{"compound": "Eu2SiS4", "space_group": "P21/m", "method": "r2SCAN+rVV10", "total magnetic moment per atom [μ_B/atom]": 2.00}
{"compound": "SnNbO3", "space_group": "P-1", "method": "r2SCAN+rVV10", "crystallographic density Dx [g/cm^3]": 5.38, "energy relative to the most stable decomposition products [meV atom⁻¹]": 148, "atomization energy per atom [eV per atom]": 5.98}
{"compound": "LiClO4", "space_group": "F-43m, No. 216", "method": "hybrid DFT (HSE06)", "volume per atom [Å^3/atom]": 19.5, "expt.": "LiClO4 (Pnma): volume = 11.91 Å³/atom (173 K, diffraction)"}
{"compound": "MgGa2Te2Br2", "space_group": "P3m1", "method": "r2SCAN+rVV10", "calculated Eg [eV]": 1.76}
{"compound": "YFe4Ge2", "space_group": "P42/mnm, No. 136", "method": "DFT (r2SCAN)", "volume per atom [Å^3/atom]": 15.2}
{"compound": "LaBO3", "space_group": "R3m", "method": "DFT (r2SCAN)", "crystallographic density Dx [g/cm^3]": 5.37, "atomization energy per atom [eV per atom]": 6.99, "expt.": "LaBO3 (high-temperature monoclinic, P21/m): density = 5.06 g/cm³ (directly measured density)"}
{"compound": "orthorhombic ZnSnN2", "space_group": "Pna21, No. 33", "method": "DD-RSH-CAM with spin-orbit coupling", "calculated excess of the smallest direct bandgap over the fundamental bandgap at the DD-RSH-CAM level [eV]": 0.00}
{"compound": "PbNiF8", "space_group": "R-3", "method": "DFT (r2SCAN)", "formation energy [eV per atom]": -1.76}
{"compound": "CrNbO4", "space_group": "Imma, No. 74", "method": "r2SCAN+U", "formation energy [eV per atom]": -2.74}
{"compound": "H2PO2Cl", "space_group": "P1", "method": "r2SCAN+D4", "calculated smallest direct band-gap energy Eg,dir [eV]": 4.88}
{"compound": "Na3LaI3Br3", "space_group": "R3, No. 146", "method": "r2SCAN+rVV10", "crystallographic density Dx [g/cm^3]": 3.92, "atomization energy per atom [eV per atom]": 3.39}
{"compound": "Co4Mn11O24", "space_group": "Pmn21", "method": "r2SCAN+U", "calculated smallest direct band-gap energy Eg,dir [eV]": 0.46}